Simulation summary

TeSe3O8 (space group Ama2), -1% [010] uniaxial strain
functional: r2SCAN+rVV10+SOC
volume: 14.8 Å^3/atom

W-Nb-Mo compound W4NbMo3 (space group Cm)
functional: SevenNet-l3i5 (machine-learned potential)
volume: 16.2 Å^3/atom

Ca-Y-Ir compound CaYIr4 (space group F-43m), +1% (001) biaxial strain
functional: HSE06 hybrid DFT
volume: 17.8 Å^3/atom

barium strontium sulfide Ba2SrS3 (space group Immm)
functional: DFT (PBEsol)
volume: 30.0 Å^3/atom

Zr-V-Fe compound Zr2VFe3 (space group R-3m), at 4 GPa
functional: r2SCAN meta-GGA
remark: doubtful
volume: 14.9 Å^3/atom

Co-Ni-Ag compound CoNi2Ag (space group R-3m)
functional: PET-OMat-S (machine-learned potential)
volume: 12.6 Å^3/atom

Ca2ZnNi2 (space group Immm)
functional: HSE06 hybrid DFT
volume: 19.4 Å^3/atom

bromosilane (space group Cmc21), at 3 GPa
functional: HSE06+D3
volume: 14.4 Å^3/atom

HfPdSi (space group C2/m)
functional: DFT (PBEsol)
volume: 15.9 Å^3/atom
experiment: HfPdSi (Pnma): volume 16.05 Å³/atom (diffraction)

AlCdPSe (space group R3m)
functional: PET-OMAD-S (machine-learned potential)
volume: 23.6 Å^3/atom

magnesium mercury selenide Mg3HgSe4 (space group Cmmm)
functional: DFT (PBEsol)
volume: 21.2 Å^3/atom

InAsS3Se (space group P1)
functional: DFT (PBEsol)
volume: 25.8 Å^3/atom